Si3As3N (P63/m), (0001) surface, 9.6 Å film by PBEsol → surface energy 0.11 J m-2
ZrC, (110) film, about 8 Å thick, with Ti for the outermost Zr by PBE → DOS near EF (about ±0.2 eV) 0.577 states/eV per atom
HfSiO4 (I41/amd), Bi substituting for Hf, 1 in 6 by PBE → unit cell dimension a 6.679 Å, length of lattice vector c 6.054 Å, doped-site bond distance d_avg, averaged over the 8 nearest neighbours 2.312 Å, volumetric strain based on volume per atom 2.560 %
Cd3O4Zn (No. 221) by PBE → mean atomic volume 12.8 Å3/atom
WPtNi (Imm2), (010) surface, 3.8 Å film by PBEsol → DOS near EF (about ±0.2 eV) 1.367 states/eV per atom
CdS2SeZn2 (No. 44), Cl_Se, 1 in 5 by PBE → unit cell dimension a 3.980 Å, unit-cell parameter b 4.038 Å, length of lattice vector c 17.48 Å, doped-site bond distance d_avg, averaged over the 4 nearest neighbours 2.687 Å, volumetric strain based on volume per atom 1.267 %
PtCuAl3 (P3m1), (11-20) surface, 8.4 Å film by PBEsol → surface energy 1.37 J m-2
HfS6Zr2(11-20) surface (No. 164), 4.7 Å film by PBEsol → ionisation energy 5.08 eV
K3SbTe4 (No. 217), As_Te, 1 in 16 by B3LYP → net μ_spin per cell 2.984 μ_B, maximum local spin moment 0.563 μ_B
Mo3ReS8 (No. 25), Se_S (site 4 of 4), 1 in 16 by GFN1-xTB (tight binding) (remark: doubtful: it relaxed to a cell whose proportions differ from the given one's by over 8%) → DOS near EF (about ±0.4 eV) 0.222 states/eV per atom
MoW, (010) slab, about 9 Å thick ({110} on the underlying cubic axes), with Ta for the outermost Mo by PBE → work function Φ 4.76 eV
HfPtSi (No. 62) by PET-OMAD-S (machine-learned potential) → mean atomic volume 15.8 Å3/atom; vs lab value: volume = 15.91 Å³/atom (diffraction)